First-principles data

Measurements on HgBaO2 (P6322) find a volume of 20.59 Å³/atom (diffraction).
Q: What does SevenNet-l3i5 (machine-learned potential) give for HgBaO2 (space group No. 166)?
A: The mean atomic volume is 25.2 Å^3/atom.

When unstrained SiO2 (P3221) is measured, the volume is 12.55 Å³/atom (diffraction).
Task: estimate the SevenNet-0+D3(BJ) (machine-learned potential) result for alpha-quartz SiO2 (+2.4% axial strain in the [0001] direction).
Answer: mean atomic volume 12.8 Å^3/atom

Task: estimate the DFT-r2SCAN result for Mn2ZnSe4 (space group No. 227).
Answer: calculated band gap E_g 0.00 eV

Task: estimate the DFT-r2SCAN result for a sheet of Hf4Se4TeS3.
Answer: calculated minimum direct band gap 0.702 eV